{"compound": "monoclinic KPb₂Cl₅ (potassium lead chloride)", "space_group": "P2₁/c, #14", "method": "r2SCAN", "remark": "it relaxed far from the starting structure", "cell volume per atom [Å3/atom]": 27.8, "experimental value": "volume 27.44 Å³/atom (diffraction)"}
{"compound": "half-Heusler TiCoSn", "method": "r2SCAN", "cell volume per atom [Å3/atom]": 17.4, "experimental value": "volume 18.08 Å³/atom (diffraction)"}
{"compound": "orthorhombic AlOCl (aluminum oxychloride)", "space_group": "Pmmn, #59", "method": "optB86b-vdW", "cell volume per atom [Å3/atom]": 15.0, "experimental value": "volume 16.71 Å³/atom (diffraction)"}
{"compound": "zinc-blende gallium phosphide", "method": "PBEsol", "cell volume per atom [Å3/atom]": 20.1, "experimental value": "volume 20.24 Å³/atom (diffraction)"}
{"compound": "cubic Cs₂SnI₆ (cesium tin(IV) iodide)", "space_group": "Fm-3m, #225", "method": "r2SCAN+D3", "cell volume per atom [Å3/atom]": 44.2, "experimental value": "volume 43.67 Å³/atom (293 K, diffraction)"}
{"compound": "rock-salt lanthanum monoselenide", "method": "BEEF-vdW", "cell volume per atom [Å3/atom]": 28.9, "experimental value": "volume 27.82 Å³/atom (diffraction)"}
{"compound": "antifluorite sodium oxide", "method": "BEEF-vdW", "cell volume per atom [Å3/atom]": 14.8, "experimental value": "volume 14.25 Å³/atom (diffraction)"}
{"compound": "monoclinic GaBr₃ (gallium tribromide)", "space_group": "P2₁/c, #14", "method": "r2SCAN0", "cell volume per atom [Å3/atom]": 34.9, "experimental value": "volume 32.76 Å³/atom (diffraction)"}
{"compound": "CdI2-type hafnium ditelluride", "method": "MS2", "cell volume per atom [Å3/atom]": 30.0}
{"compound": "huntite-type gadolinium iron borate", "method": "AM05", "cell volume per atom [Å3/atom]": 10.0, "experimental value": "volume 9.87 Å³/atom (297 K, diffraction)"}
{"compound": "tetragonal AuI (gold(I) iodide)", "space_group": "P4₂/ncm, #138", "method": "r2SCAN", "cell volume per atom [Å3/atom]": 34.7, "experimental value": "volume 32.48 Å³/atom (diffraction)"}
{"compound": "wolframite-type magnesium tungstate", "space_group": "P2/c, #13", "method": "LAK", "cell volume per atom [Å3/atom]": 11.0, "experimental value": "volume 10.98 Å³/atom (diffraction)"}
{"compound": "KCu3S2", "space_group": "C2/m", "method": "PBE+D3", "cell volume per atom [Å3/atom]": 17.1, "experimental value": "volume 18.23 Å³/atom (diffraction)"}
{"compound": "trigonal CaMg₂Bi₂", "space_group": "P-3m1, #164", "method": "PBEsol", "cell volume per atom [Å3/atom]": 29.4, "experimental value": "volume 29.76 Å³/atom (diffraction)"}
{"compound": "cubic Ba₂EuSbO₆", "space_group": "Fm-3m, #225", "method": "PBEsol", "cell volume per atom [Å3/atom]": 15.2, "experimental value": "volume 15.29 Å³/atom (diffraction)"}
{"compound": "monoclinic Pr₂Te₄O₁₁", "space_group": "C2/c, #15", "method": "revPBE+D3", "cell volume per atom [Å3/atom]": 15.4, "experimental value": "volume 14.89 Å³/atom (diffraction)"}
{"compound": "orthorhombic Ba₃ThSe₇", "space_group": "Imm2, #44", "method": "r2SCANh", "cell volume per atom [Å3/atom]": 32.1}
{"compound": "orthorhombic Be₄Si₂O₇(OH)₂", "space_group": "Cmc2₁, #36", "method": "HSE06+D3", "cell volume per atom [Å3/atom]": 8.6, "experimental value": "volume 8.94 Å³/atom (diffraction)"}
{"compound": "demicheleite-(Br) (bismuth sulfobromide)", "method": "r2SCAN", "cell volume per atom [Å3/atom]": 28.8, "experimental value": "volume 26.00 Å³/atom (diffraction)"}
{"compound": "cubic perovskite rubidium cobalt fluoride", "method": "LDA", "cell volume per atom [Å3/atom]": 12.8}
{"compound": "orthorhombic SbSBr (antimony sulfobromide)", "space_group": "Pnma, #62", "method": "HSE06", "cell volume per atom [Å3/atom]": 29.1, "experimental value": "volume 26.75 Å³/atom (diffraction)"}
{"compound": "L21 Ni₂NbAl", "method": "optB88-vdW", "cell volume per atom [Å3/atom]": 13.4}
{"compound": "orthorhombic BiCu₃S₃", "space_group": "P2₁2₁2₁, #19", "method": "r2SCANh", "cell volume per atom [Å3/atom]": 19.4, "experimental value": "volume 19.26 Å³/atom (diffraction)"}
{"compound": "orthorhombic GdNi", "space_group": "Cmcm, #63", "method": "r2SCAN+D3", "cell volume per atom [Å3/atom]": 19.9, "experimental value": "volume 20.66 Å³/atom (diffraction)"}
{"compound": "rhombohedral CrF₃ (chromium(III) fluoride)", "space_group": "R-3c, #167", "method": "SCAN", "cell volume per atom [Å3/atom]": 11.5}
{"compound": "tetragonal ZrAu₂", "space_group": "I4/mmm, #139", "method": "vdW-DF-cx", "cell volume per atom [Å3/atom]": 18.4}
{"compound": "monoclinic RbBa₂P₅O₁₅", "space_group": "Pc, #7", "method": "r2SCAN0", "cell volume per atom [Å3/atom]": 15.0, "experimental value": "volume 14.94 Å³/atom (173 K, diffraction)"}
{"compound": "Ba2Cu3O4Cl2", "space_group": "I4/mmm", "method": "RPBE", "cell volume per atom [Å3/atom]": 21.3, "experimental value": "volume 19.10 Å³/atom (diffraction)"}
{"compound": "monoclinic Li(H₂SeO₃)(HSeO₃) (lithium trihydrogen selenite)", "space_group": "Pc, #7", "method": "r2SCAN", "cell volume per atom [Å3/atom]": 10.8, "experimental value": "volume 10.77 Å³/atom (diffraction)"}
{"compound": "trigonal SrMn₂As₂", "space_group": "P-3m1, #164", "method": "BLYP", "cell volume per atom [Å3/atom]": 23.8}
{"compound": "Ta", "space_group": "Im-3m", "method": "r2SCAN, at 300 K with vibrations", "cell volume per atom [Å3/atom]": 18.2, "experimental value": "volume 18.01 Å³/atom (diffraction)"}
{"compound": "InI", "space_group": "Cmcm", "method": "PET-OMat (a learned potential that was trained on PBE), at its own relaxed structure and not DFT's", "cell volume per atom [Å3/atom]": 39.1, "experimental value": "volume 37.35 Å³/atom (diffraction)"}